DFT results

According to PBEsol, cubic perovskite cesium cadmium fluoride (+3.6% uniaxial strain parallel to [001]) has a calculated direct band gap of 4.105 eV. According to PBE+D3, In3GaSe4 [P3m1] (+1% uniaxial strain along [0001]) has a calculated direct band gap of 0.406 eV. According to HSE06@PBE, HfZrO<sub>4</sub> [Pc] (under biaxial strain of +1% in the (001) plane) has a calculated direct band gap of 6.189 eV. According to r2SCAN+D4, Cd2ZnS3 [Imm2] (at 6 GPa) has a calculated direct band gap of 1.990 eV. According to HSE06@PBE, Cd2SeTe [P-4m2] (-1.6% biaxial strain in the (001) plane) has a calculated direct band gap of 1.179 eV. At the r2SCAN+rVV10 level, Mo<sub>4</sub>S<sub>7</sub>Se [Cm] (+1% uniaxial strain parallel to [010]) shows a calculated direct band gap of 1.498 eV. At the PW91 level, a two-dimensional (2D) nanosheet of WMoSe<sub>4</sub> (under an in-plane biaxial strain of +1%) shows a calculated direct band gap of 1.381 eV. According to r2SCAN, In4GaSc3N8 [P3m1] has a calculated direct band gap of 1.165 eV. According to HSE06@PBE, pyrite-type MgTe<sub>2</sub> [Pa-3] (under biaxial strain of +3% in the (111) plane) has a calculated direct band gap of 1.812 eV. According to PBEsol, ZrSi2O6 [C2] has a calculated direct band gap of 5.421 eV. At the GW (G0W0 from PBE) level, cubic CdS [F-43m] (under biaxial strain of +1.5% in the (110) plane) shows a calculated direct band gap of 1.805 eV. Experimentally, unstrained CdS (sphalerite, F-43m) has a band gap of 2.42 eV (298 K). According to PBEsol0, In3BN4 [P3m1] has a calculated direct band gap of 1.771 eV. At the r2SCANh level, wurtzite CuCl (-0.8% uniaxial strain parallel to [1-100]) shows a calculated direct band gap of 1.869 eV. In the lab, unstrained CuCl (F-43m) shows a band gap of 3.4 eV (direct). At the r2SCAN level, wolframite-type MgWO<sub>4</sub> (-3% (010) biaxial strain, out-of-plane dimension fixed) shows a calculated direct band gap of 3.775 eV. As measured, unstrained MgWO4 (wolframite, P2/c) has a band gap of 4.06 eV (direct, optical absorption). According to HSE06@PBE, fluorite-type SrF<sub>2</sub> (under biaxial strain of +2% in the (110) plane) has a calculated direct band gap of 9.001 eV. According to WC, thortveitite-type Mg<sub>2</sub>As<sub>2</sub>O<sub>7</sub> [C2/m] (-2% uniaxial strain parallel to [100]) has a calculated direct band gap of 2.890 eV. According to r2SCAN, Sc<sub>3</sub>YB<sub>2</sub>N<sub>6</sub> [Cm] has a calculated direct band gap of 2.635 eV. At the HSE06@PBE level, Sb2SeTe2 [R3m] shows a calculated direct band gap of 0.248 eV. Experiment gives Sb2SeTe2 (R-3m) a band gap of 0.34 eV (296 K, optical transmission). At the PBE level, Y<sub>2</sub>Al<sub>2</sub>BN<sub>5</sub> [R3m] shows a calculated direct band gap of 1.746 eV. According to HSE06@PBE, cadmoselite (CdSe) has a calculated direct band gap of 1.312 eV. Measurements on CdSe (P63mc) find a band gap of 1.75 eV (hexagonal). At the PBEsol level, ZnCdTa₂O₇ [Imma] shows a calculated direct band gap of 2.095 eV. According to PBE0, BaCaHf<sub>2</sub>O<sub>6</sub> [Pmm2] (under an applied pressure of 4 GPa) has a calculated direct band gap of 6.150 eV. At the WC level, Sc3InAlN5 [R3m] shows a calculated direct band gap of 1.258 eV. According to HSE06, CaAl2TiO6 [R32] has a calculated direct band gap of 3.502 eV. At the GW (G0W0 from PBE) level, cubic perovskite BaTiO<sub>3</sub> (under an applied pressure of 4 GPa) shows a calculated direct band gap of 3.139 eV. Measurements on BaTiO3 (Pm-3m) at ambient pressure find a band gap of 3.41 eV (thermal gap from high-temperature equilibrium conductivity (above 600 C), conductivity minimum vs PO2). At the PBEsol level, CsBiF<sub>6</sub> [R-3] shows a calculated direct band gap of 2.993 eV. At the PBEsol+SOC level, ceria (CeO2) [Fm-3m] shows a calculated direct band gap of 2.014 eV. Experiment gives CeO2 (Fm-3m) a smallest direct gap of 3.37 eV (fluorite, powder, diffuse reflectance). At the WC level, SbB3O6 [C2] shows a calculated direct band gap of 4.293 eV. According to HSE06@PBE, MgZnTe<sub>2</sub> [R3m] (-0.5% uniaxial strain parallel to [11-20]) has a calculated direct band gap of 2.163 eV. According to GW (G0W0 from PBE), wurtzite GaP [P6<sub>3</sub>mc] (under biaxial strain of +1.5% in the (0001) plane) has a calculated direct band gap of 1.852 eV. Measurements on GaP (wurtzite, P63mc) find a band gap of 2.13 eV (nanostructure, 4 K). At the HSE03 level, a freestanding sheet of ScLaGeI₂ shows a calculated direct band gap of 0.868 eV. At the PBE level, Ba<sub>2</sub>LiScO<sub>4</sub> [P4/mmm] (under biaxial strain of +0.5% in the (001) plane) shows a calculated direct band gap of 1.964 eV.